Calculated properties

According to r²SCAN+SOC, In2AuSc3 [P4/mmm, No. 123] has a calculated band gap of 0.00 eV.
At the r2SCAN level, CdGePSb [Cc, No. 9] (P1 ordered phase, 67% dissimilar pairs) shows a volume of 26.7 Å³ per atom.
According to GFN1-xTB (tight binding), Ga3InP2As2 [Cm, No. 8] has a volume of 23.6 Å³ per atom.
According to rSCAN, PtPdSe2O6 [P-1, No. 2] (-3% [001] uniaxial strain) has a calculated band gap of 1.09 eV.
At the r2SCAN level, KCN5O2 [Cc, No. 9] (remark: doubtful) shows a mean electron effective mass of 5.36 electron masses.
At the DD-r²SCANH level, C10H10Br2CdN6O2 [P-1, No. 2] (constrained to the C10H10Cl2CdN6O2 lattice) shows a calculated smallest direct gap of 4.628 eV.
According to HSE06, Sn [Cmcm, No. 63] ((001) in-plane biaxial strain of +3%) (remark: doubtful: the k-points may have missed a band edge, or a crossing of bands) has a calculated band gap of 0.25 eV. When unstrained Sn (α, Fd-3m) is measured, the band gap is 0.0 eV (300 K).
At the SevenNet-0 (machine-learned potential) level, BiLiCa [P63/mmc, No. 194] shows a shear modulus (Hill average) of 10.43 GPa, a Young's modulus (Hill average) of 27.26 GPa, an elastic constant C11 of 48.90 GPa, an elastic constant C12 of 22.88 GPa, an elastic constant C13 of 18.98 GPa and an elastic constant C33 of 20.61 GPa.
At the AM05 level, Pb11SnAu2Ni6 [Pm, No. 6] shows a density of states within about 0.4 eV of the Fermi level of 0.499 states/eV per atom.
At the r²SCAN+rVV10 level, Ni3CoMgO8 [R-3m, No. 166] ((11-20) in-plane biaxial strain of -3%) shows a density of states within about 0.4 eV of the Fermi level of 0.589 states/eV per atom, an energy relative to the unstrained cell of 14.57 meV/atom and a mean in-plane stress, positive in tension of -8.289 GPa.
According to r2SCAN, NiRh3 [P63/mmc, No. 194] (remark: doubtful: it includes the strain energy of another functional's geometry) has a formation energy of 0.04 eV per atom.
At the LAK level, Ga2In2NSb3 [P3m1, No. 156] shows a density of states within about 0.2 eV of the Fermi level of 0.227 states/eV per atom.
At the r²SCAN+rVV10 level, GeSi4C [Imm2, No. 44] (+2.4% [010] uniaxial strain) shows a calculated band gap of 0.00 eV.
According to HSE06, IrLu5LaTe2 [Amm2, No. 38] (remark: doubtful: it includes the strain energy of another functional's geometry) has a formation energy of -0.88 eV per atom.
According to PBEsol, CuScS2 [R-3m, No. 166] has a volume of 21.1 Å³ per atom. In the lab, CuScS2 (P3m1) shows a volume of 18.40 Å³/atom (diffraction).
At the PBEsol level, Zn5Se4Te [R3m, No. 160] shows a calculated band gap of 0.42 eV.
At the PBEsol level, CoCuRu [P3m1, No. 156] shows a calculated band gap of 0.00 eV.
According to r2SCAN, Pt6MnLi5 [Immm, No. 71] (remark: not the ground state) has a longitudinal speed of sound in a polycrystal of 3.733 km/s, a transverse speed of sound in a polycrystal of 1.955 km/s and an elastic Debye temperature of 271.4 K.
At the r2SCAN level, BiIn2Cu2Co2Sb [P1, No. 1] (P1 ordered phase, 50% dissimilar pairs) shows a formation energy of 0.19 eV per atom.
At the HSE06 level, PdLi2Sr [Cmcm, No. 63] shows a bulk modulus of 26 GPa.
According to SCAN, KHCO3 [P-1] (remark: doubtful: it includes the strain energy of another functional's geometry) has a formation energy of -1.69 eV per atom.
According to PET-OMat-S (machine-learned potential), PdCo4Ni [P3m1, No. 156] has a lowest optical phonon at the zone centre (negative if imaginary) of 64.28 cm⁻¹.
At the optB88-vdW level, Ni5Fe2W [I4/mmm, No. 139] shows a density of states within about 0.2 eV of the Fermi level of 0.898 states/eV per atom, a spin polarisation near the Fermi level of -65.36 % and a largest spin moment on one atom of 2.177 μB.
According to LDA, Al4Ga4Se7S [P3m1, No. 156] ((0001) in-plane biaxial strain of +1.5%) has a calculated band gap of 0.58 eV.